First-principles data

Cu3BiSe4 (No. 121) by r2SCAN+D3(BJ) => volume 23.1 A^3/atom
MoPt3S8 (No. 12), cell parameters taken from MoPt3Se8 by r2SCAN+rVV10 (remark: doubtful: the average over energy may be far from the value at the Fermi level itself, and can even change the other way) => N(E) within ~0.4 eV of EF 0.318 states/eV per atom
HfSn3O8 (No. 21) by PBEsol => volume 13.8 A^3/atom
Sc2Ni9Ga (No. 123), (001) biaxial strain, ε = +1.2% by r²SCAN => magnetization M 0.18 μB/atom
Ba2IrRuIn4 (Amm2) by BLYP (remark: doubtful: it includes the strain energy of another functional's geometry) => E_f -0.29 eV atom⁻¹
CoAu3 (No. 139) by r2SCAN-L (remark: not the ground state) => calculated energy gap 0.00 eV
TiRuPt2Si5 (No. 156), +1.5% [0001] uniaxial strain by MACE-MPA-0 (machine-learned potential) => volume 16.3 A^3/atom
NbGe (No. 71) by PBEsol => N(E) within ~0.2 eV of EF 0.313 states/eV per atom, mean magnitude of the group velocity on the Fermi surface 3.146 10⁵ m/s, G_VRH 70.29 GPa, modulus of elasticity (Hill average) 183.6 GPa, Poisson's ratio (Voigt–Reuss–Hill average) 0.306, aggregate compressional wave velocity VP 5.611 km s⁻¹
hexagonal Ti3Sn, (0001) biaxial strain, ε = -2% by r²SCAN (remark: doubtful: the average over energy may be far from the value at the Fermi level itself, and can even change the other way) => N(E) within ~0.2 eV of EF 1.022 states/eV per atom
Mo4CrW5Co2 (No. 12), cell parameters taken from Mo4Mn5CrCo2 by LDA => N(E) within ~0.4 eV of EF 0.890 states/eV per atom
Al2SSe2 (No. 9) by PBEsol => E_f -0.89 eV atom⁻¹
C16H11ClO (No. 1) by G0W0+BSE => binding energy of the lowest Q = 0 exciton 1.864 eV, photon energy of the first optically allowed exciton resonance 3.387 eV
Cs2PtTeO6 (No. 164) by B3LYP => calculated lowest direct bandgap 4.901 eV
Zr2Nb2FeCo (No. 90) by PET-OMat-S (machine-learned potential) => B0 140 GPa
Au8In3Sn (R3m) by HSE06 => calculated energy gap 0.00 eV
Co2Ag3Al3 (P4/mmm), at 5 GPa by vdW-DF-cx => N(E) within ~0.2 eV of EF 0.500 states/eV per atom, spin polarisation in the vicinity of the Fermi level 7.18 %, maximum site-projected spin moment 0.322 μB
CsRbIn2Br4 (No. 1) by HSEsol => calculated energy gap 2.77 eV
Sr2V2O7 (C2/m) by PET-OMat-S (machine-learned potential) => volume 17.2 A^3/atom; vs observed: Sr2V2O7 (P41): volume 14.50 Å³/atom (diffraction)
BeHg3S4 (No. 215) by PET-MAD-S 1.6 (machine-learned potential) => G_VRH 23.24 GPa, modulus of elasticity (Hill average) 62.19 GPa, C11 83.34 GPa, C12 54.41 GPa, C44 31.93 GPa, Poisson's ratio (Voigt–Reuss–Hill average) 0.338
2H-SnS2 (P-3m1), +2.4% shear strain between [1-100] and [11-20] by HSE06+D3 => mean nearest-neighbour distance 2.540 angstrom, shortest Sn–X distance (X in the first shell) 2.540 angstrom, d_max from Sn to its first coordination shell 2.575 angstrom
face-centered cubic Co by r2SCAN+SOC => calculated energy gap 0.00 eV; vs observed: band gap 0 eV (A1, metallic, no gap)
ilmenite-type MgGeO3, -1% [0001] uniaxial strain by HSE06 => calculated energy gap 6.05 eV; vs observed: unstrained MgGeO3 (Pbca): optical gap 5.68 eV (polycrystal, 295 K, diffuse reflectance)
CoNiGe2 (No. 11) by LDA => N(E) within ~0.2 eV of EF 0.537 states/eV per atom
TiTaW4 (No. 216) by SevenNet-0 (machine-learned potential) => B0 229 GPa
Cu3In2 (No. 12) by r²SCAN => density ρ 8.692 g cm⁻³, mean nearest-neighbour distance 2.577 angstrom, unit cell dimension a 9.552 angstrom, unit-cell edge length b 3.080 angstrom, c-axis length 11.15 angstrom, cell angle beta (conventional cell) 101.7 °
Ba2ZnSeO6 (No. 225), +2.4% [001] uniaxial strain by HSEsol => calculated energy gap 1.04 eV
La2AgAuIn4 (Amm2) by PET-OMat-S (machine-learned potential) => lowest q = 0 optical phonon frequency ν_opt (minus sign if imaginary) 52.47 cm^-1
Co2NiSn (No. 123), cell parameters taken from Pd2NiSn by GAM => N(E) within ~0.2 eV of EF 2.047 states/eV per atom, mean magnitude of the group velocity on the Fermi surface 1.622 10⁵ m/s, spin polarisation in the vicinity of the Fermi level -77.36 %, maximum site-projected spin moment 1.809 μB
AgNi3Cu2 (No. 164), cell parameters taken from CoNi3Cu2 by MVS => magnetization M 0.26 μB/atom
SiCl2F3I (No. 64), at a pressure of 0.5 GPa by r2SCAN+D3(BJ) => me* 1.65 m₀
Hf2TiS6 (C2/m) by rev-vdW-DF2 => volume 21.0 A^3/atom
WMn2GaB4 (No. 47) by RPA@PBEsol (remark: doubtful: it includes the strain energy of another functional's geometry) => E_f -0.25 eV atom⁻¹